| Crystal | Space group | Case | expt. | Method | V/N [A^3/atom] |
|---|---|---|---|---|---|
| rocksalt baria | Fm-3m | at p = 1.5 GPa | - | r2SCAN | 21 |
| fluorite calcium difluoride | - | -1% (001) biaxial strain | unstrained CaF2 (Fm-3m): volume 13.59 Å³/atom (298 K, diffraction) | PBE+D3(BJ) | 13 |
| wurtzite BeO | P63mc | at 20 GPa | BeO (P63mc) at ambient pressure: volume 6.90 Å³/atom (diffraction) | PET-OMat-S (machine-learned potential) | 6 |
| cubic boron monoarsenide | - | ε_[110] = -2.25%, uniaxial | unstrained BAs (F-43m): volume 13.63 Å³/atom (diffraction) | PET-MAD-S 1.6 (machine-learned potential) | 13 |
| rocksalt lead monoselenide | Fm-3m | ε_[001] = -2%, uniaxial | unstrained PbSe (Fm-3m): volume 28.71 Å³/atom (diffraction) | PET-MAD-S 1.6 (machine-learned potential) | 29 |
| tetragonal NaMgGe | P4/nmm | - | - | optB88-vdW | 24 |
| Cu3Au-type Pt3In | - | - | volume 15.86 Å³/atom (diffraction) | MACE-MPA-0 (machine-learned potential) | 17 |
| antifluorite distrontium silicide | - | - | Sr2Si (Pnma): volume 33.35 Å³/atom (diffraction) | PBEsol | 36 |
| gallium monoarsenide | - | ε_[001] = +3%, uniaxial | unstrained GaAs (F-43m): volume 22.59 Å³/atom (diffraction) | PET-OMAD-S+D3(BJ) (machine-learned potential) | 22 |
| cubic MoNiAl2 | Fm-3m | - | - | PBEsol | 13 |
| trigonal MoTaCN | P3m1 | - | - | PBEsol | 10 |
| antifluorite Rb2Te | Fm-3m | - | - | PBE | 53 |
| cubic KBi2 | Fd-3m | - | - | PET-OMAD-S (machine-learned potential) | 35 |
| rocksalt magnesium monosulfide | Fm-3m | - | volume 17.61 Å³/atom (diffraction) | PBE | 18 |
| TaWN | P4/nmm | - | - | PET-OMAD-S (machine-learned potential) | 12 |
| c-boron monophosphide | - | at p = 10 GPa | BP (F-43m) at ambient pressure: volume 11.68 Å³/atom (diffraction) | SevenNet-l3i5+D3(BJ) (machine-learned potential) | 11 |
| tetragonal HfTi3C4 | P4/mmm | - | - | PET-MAD-S 1.6 (machine-learned potential) | 11 |
| Nb2AlC MAX phase | - | -1.5% (10-10) biaxial strain | - | PET-OMat-S (machine-learned potential) | 15 |
| Cu3Au-type HfIr3 | - | - | volume 15.13 Å³/atom (diffraction) | r2SCAN | 15 |
| Al4SbP3 | P-43m | - | - | PBE | 23 |
| KSn | Cmcm | - | KSn (I41/acd): volume 37.93 Å³/atom (295 K, diffraction) | PET-OMat-S (machine-learned potential) | 42 |
| LiMgAs | F-43m | - | - | LDA | 19 |
| rock-salt CaS | Fm-3m | - | volume 23.03 Å³/atom (diffraction) | LDA | 22 |
| cubic CaTl3 | Pm-3m | - | volume 27.54 Å³/atom (diffraction) | LDA | 26 |
| orthorhombic Zr3TiO8 | C222 | - | - | PET-OMAD-S (machine-learned potential) | 13 |
| wurtzite CdS | P63mc | - | volume 25.12 Å³/atom (diffraction) | Stillinger-Weber (force field) | 25 |
| tetragonal AgAl4 | I4/mmm | - | - | PBE | 17 |
| C15 ZrW2 | - | -0.5% (110) biaxial strain | unstrained ZrW2 (Fd-3m): volume 18.40 Å³/atom (diffraction) | MACE-MPA-0 (machine-learned potential) | 19 |
| cassiterite (tin(IV) oxide) | - | -0.5% (001) biaxial strain | unstrained SnO2 (P42/mnm): volume 11.91 Å³/atom (diffraction) | PBEsol | 12 |
| antifluorite disodium telluride | - | ε_[001] = -1%, uniaxial | unstrained Na2Te (Fm-3m): volume 32.60 Å³/atom (diffraction) | r2SCAN | 32 |
| hexagonal WAl5 | P6_322 | - | - | WC | 15 |
| C | Fd-3m | +1.6% biaxial strain in the (001) plane | unstrained C (Fd-3m): volume 5.67 Å³/atom (313 K, diffraction) | RPBE | 6 |